Simulation summary

FeRuBr<sub>6</sub>, atomically thin sheet, biaxial in-plane strain ε = -0.8% / GGA-PBEsol (remark: doubtful) / mean distance to the closest neighbouring atom: 2.473 Å / vertical distance between the top and bottom atoms: 2.848 Å / shortest bond length from Br to its first coordination sphere: 2.467 Å / d<sub>max</sub> from Br to its first coordination shell: 2.513 Å
diplatinum silicide [Pnma, No. 62] / r²SCAN / near-Fermi-level density of states (DOS, window half-width ≈ 0.4 eV): 0.148 states/eV per atom
FePt [Pm-3m, No. 221] / RPBE+SOC (remark: not the ground state) / near-Fermi-level density of states (DOS, window half-width ≈ 0.2 eV): 1.327 states/eV per atom / average band velocity magnitude at E<sub>F</sub>: 2.523 10⁵ m/s / max. atomic spin moment m<sub>s</sub>: 3.033 μB; vs experiment: FePt (P4/mmm): ordered moment 2.8 μB (for Fe)
In<sub>2</sub>SeS [P-3m1, No. 164] / PBE+D3 / hole effective mass (harmonic mean over directions): 0.155 m₀ / polycrystalline shear modulus in the Voigt-Reuss-Hill approximation: 15.29 GPa / E<sub>VRH</sub>: 39.33 GPa / elastic constant C<sub>11</sub>: 66.75 GPa / elastic constant C<sub>12</sub>: 22.72 GPa
AuLiO [I4/mmm, No. 139] / r2SCAN+D3(BJ)-ATM / theoretical lowest direct band-gap energy E<sub>dir</sub>: 1.990 eV
MnNaCl<sub>4</sub> [Cmmm, No. 65] / GGA-PBEsol / E<sub>form</sub>: -1.22 eV per atom
Ga<sub>2</sub>Al<sub>6</sub>P<sub>7</sub>N [Cm, No. 8] / GGA-PBE (remark: doubtful: the result may have an error that comes from the set-up or the analysis) / d<sub>max</sub> from Al to its first coordination shell: 2.364 Å
SnGeO<sub>4</sub> [Pnc2, No. 30] / r²SCAN / V/N: 10.5 Å^3/atom
cadmium sulphide [P6<sub>3</sub>mc, No. 186], at 12 gigapascals / PET-MAD-S 1.6 (machine-learned potential) / V/N: 21.9 Å^3/atom; vs experiment: CdS (F-43m) at ambient pressure: volume 24.81 Å³/atom (diffraction)
BST50 [Pmm2, No. 25], +0.8% [001] uniaxial strain / HSE06 / theoretical lowest direct band-gap energy E<sub>dir</sub>: 3.662 eV; vs experiment: BaSrTi2O6 (alloy, Pm-3m): smallest direct gap 3.96 eV (film, optical transmittance)
ScInAsCl [R3m, No. 160], at 2 gigapascals / rev-vdW-DF2 / lowest ω<sub>opt</sub>(Γ) (< 0 if imaginary): 43.61 cm⁻¹
silica [Cmcm, No. 63], biaxial ε<sub>∥</sub> = -0.5%, (100) plane / PET-OMAD-S (machine-learned potential) / total energy per atom referenced to zero strain: 0.093 meV atom⁻¹ / average of the two in-plane principal stresses (tension taken as positive): -0.173 GPa
Ba3V3C2O12 [P-62m] / PBE+U / V/N: 13.6 Å^3/atom
B1 lead selenide / r²SCAN / V/N: 29.4 Å^3/atom; vs experiment: volume 28.45 Å³/atom (120 K, diffraction)
SnAg<sub>3</sub> [P-6m2, No. 187] / GGA-PBE (remark: doubtful) / near-Fermi-level density of states (DOS, window half-width ≈ 0.2 eV): 0.297 states/eV per atom / average band velocity magnitude at E<sub>F</sub>: 11.05 10⁵ m/s
Al<sub>2</sub>Ga<sub>6</sub>NP<sub>7</sub> [Pm, No. 6], biaxial ε<sub>∥</sub> = -0.8%, (100) plane / HSE06@PBE / theoretical lowest direct band-gap energy E<sub>dir</sub>: 1.442 eV
1T-tungsten ditelluride / HSEsol / theoretical band-gap energy: 0.00 eV; vs experiment: WTe2 (1T'): band gap 0.06 eV (monolayer, film, epitaxial, approximate, spin-orbit gap, STS and ARPES)
SnSiO<sub>4</sub> [P2, No. 3], biaxial ε<sub>∥</sub> = +1.2%, (100) plane / GGA-PBEsol / m<sub>e</sub>*: 0.47 m₀
In8AsPSb6 [Imm2], +0.75% uniaxial strain along [100] / PET-OMAD-S (machine-learned potential) / V/N: 32.6 Å^3/atom
Ni<sub>3</sub>Fe<sub>3</sub>Se<sub>4</sub> [Cm, No. 8] / GGA-PBEsol / calculated density: 6.971 g/cc / mean distance to the closest neighbouring atom: 2.363 Å / unit-cell parameter a: 8.572 Å / cell length b: 8.302 Å / cell length c: 4.415 Å / ∠(a, c) of the conventional cell: 90.38 °
NbTi<sub>2</sub>N<sub>3</sub> [Immm, No. 71] / GGA-PBE / theoretical band-gap energy: 0.00 eV
PdCoFe<sub>2</sub> [R3m, No. 160] / PET-OMat-S (machine-learned potential) / E<sub>form</sub>: 0.09 eV per atom
half-Heusler FeTiSb / SevenNet-0 (machine-learned potential) / isotropic aggregate V<sub>P</sub>: 5.199 km s⁻¹ / transverse acoustic velocity v<sub>T</sub> in polycrystalline form: 2.596 km s⁻¹ / Debye temperature derived from elastic moduli: 335.9 K
AlGaIn2O6 [P-6m2, no. 187], under biaxial strain of +2% in the (0001) plane / r²SCAN / total energy per atom referenced to zero strain: 8.512 meV atom⁻¹ / average of the two in-plane principal stresses (tension taken as positive): 5.950 GPa